compound & symmetry & system & method & remark & result & expt. \\
\hline
Pb3O4 (red lead) & Pbam & As-for-Pb substitution (site 1 of 2), 1 out of 12 & DFT-HSE06 & doubtful: a missing or small moment may come from starting with too little spin, or none & calculated widest gap near the Fermi level 0.611 eV; calculated gap between filled and empty levels 0.000 eV; net spin moment of the cell 0.000 μB; largest spin moment on one atom 0.000 μB & undoped Pb3O4 (P42/mbc): band gap = 2.1 eV (powder, optical) \\
Cl5 Cs2 Mo1 O1 & I4mm & N-for-O substitution, 1 out of 4 & DFT-HSE06 & doubtful & calculated widest gap near the Fermi level 1.734 eV & - \\
Ag2 Br6 Na1 Sb1 & R3 & neutral Na-on-Ag antisite (site 2 of 2), supercell of 30 atoms & DFT-HSE06 & - & calculated widest gap near the Fermi level 3.375 eV; calculated gap between filled and empty levels 3.375 eV & - \\
KSnFI2 & P21/m & - & r²SCAN+D3(BJ)-ATM & - & calculated widest gap near the Fermi level 2.964 eV; calculated gap between filled and empty levels 2.964 eV & - \\
zinc metasilicate ilmenite & - & - & HSE12s & - & calculated widest gap near the Fermi level 6.394 eV; calculated gap between filled and empty levels 6.394 eV & - \\
Si2C3 & Cm & neutral C vacancy (site 2 of 6), 50-atom cell & HSE12 & doubtful & calculated widest gap near the Fermi level 0.754 eV & - \\
Al1 F6 Rb3 & I4/m & neutral interstitial Cu, supercell of 30 atoms & DFT-HSE06 & doubtful & calculated widest gap near the Fermi level 2.123 eV; net spin moment of the cell 1 μB; largest spin moment on one atom 0.272 μB & - \\
Ga3 In3 P4 Sb2 & Pmm2 & Ge-for-P substitution (site 4 of 4), 1 out of 8 & DFT-HSE06 & - & calculated widest gap near the Fermi level 0.538 eV; calculated gap between filled and empty levels 0.000 eV & - \\
Ca2 S4 Sn1 & Ama2 & neutral Sn vacancy, supercell of 28 atoms & DFT-HSE06 & - & calculated widest gap near the Fermi level 2.221 eV; calculated gap between filled and empty levels 2.221 eV & undoped Ca2 S4 Sn1 (orthorhombic): band gap = 2.32 eV \\
TlSe-type InGaTe2 & - & Au-for-In substitution, 25% Au-doped & B3PW91 & - & calculated widest gap near the Fermi level 0.644 eV; calculated gap between filled and empty levels 0.644 eV & - \\
Ge2 N2 O1 & Cm & Ag-for-Ge substitution, 1 out of 12 & DFT-HSE06 & - & calculated widest gap near the Fermi level 2.121 eV; calculated gap between filled and empty levels 1.514 eV; net spin moment of the cell 1 μB; largest spin moment on one atom 0.448 μB & - \\
Cd5 Te6 Zn1 & Pm & Bi-for-Te substitution (site 5 of 6), 1 out of 12 & DFT-HSE06 & doubtful: the run may have ended in a false, metastable or unconverged electronic or spin state & calculated widest gap near the Fermi level 0.883 eV & - \\
Ga5 In3 P8 & Cm & neutral In-on-Ga antisite (site 5 of 5), supercell of 48 atoms & DFT-r2SCAN & - & calculated widest gap near the Fermi level 1.269 eV; calculated gap between filled and empty levels 1.269 eV & - \\
Al1 In1 Se3 & - & neutral Se vacancy (next to 3 Al) in a sheet, supercell of 45 atoms & DFT-PBEsol & - & calculated widest gap near the Fermi level 0.398 eV; calculated gap between filled and empty levels 0.398 eV & - \\
Li2 S4 Th1 Tl2 & C2/m & neutral S-on-Tl antisite, supercell of 36 atoms & DD-RSH-CAM & - & calculated widest gap near the Fermi level 2.144 eV; calculated gap between filled and empty levels 0.780 eV; net spin moment of the cell 1 μB; largest spin moment on one atom 0.229 μB & - \\
Cd1 Mg1 O2 & Pmmn & neutral O vacancy (next to 4 Cd and 2 Mg), supercell of 32 atoms & DFT-HSE06 & - & calculated widest gap near the Fermi level 2.253 eV; calculated gap between filled and empty levels 2.253 eV & - \\
Mo3 S2 Se6 W1 & P-6m2 & Te-for-S substitution, 1 out of 6 & HSE12s & - & calculated widest gap near the Fermi level 0.975 eV; calculated gap between filled and empty levels 0.975 eV & - \\
Cd2 Hg2 S3 Se1 & Pm & - & DFT-r2SCAN & - & calculated widest gap near the Fermi level 0.379 eV; calculated gap between filled and empty levels 0.379 eV & - \\
Br5 Ca4 P1 & C2/m & Ge-for-P substitution, 1 out of 4 & BLYP+D3 & doubtful & calculated widest gap near the Fermi level 1.232 eV & - \\
Ba1 Co1 H6 Na1 & F-43m & - & DFT-r2SCAN & - & calculated widest gap near the Fermi level 2.451 eV; calculated gap between filled and empty levels 2.451 eV & - \\
As2 In3 P1 & Cm & neutral In interstitial, supercell of 36 atoms & DFT-HSE06 & - & calculated widest gap near the Fermi level 0.341 eV; calculated gap between filled and empty levels 0.000 eV & undoped As2 In3 P1 (alloy, F-43m): band gap = 0.7 eV (0 K, transmission edge and photoluminescence) \\
Th3N4 (thorium(IV) nitride) & R-3m & neutral Th vacancy (6-fold site), supercell of 28 atoms & DD-PBE0 & doubtful: the moment doesn't fit the electron count, so bands are partly filled on this k-mesh & calculated widest gap near the Fermi level 1.706 eV; calculated gap between filled and empty levels 0.000 eV; net spin moment of the cell 1.251 μB; largest spin moment on one atom 0.079 μB & undoped Th3N4 (R-3m): band gap = 1.7 eV \\
Ag1 Au1 F6 & P312 & O-for-F substitution, 1 out of 18 & DFT-r2SCAN & - & calculated widest gap near the Fermi level 0.616 eV; calculated gap between filled and empty levels 0.616 eV & - \\
Cd1 Hg1 Te5 Zn3 & Cm & neutral Hg interstitial, supercell of 30 atoms & r²SCAN+D4 & - & calculated widest gap near the Fermi level 0.578 eV; calculated gap between filled and empty levels 0.578 eV & - \\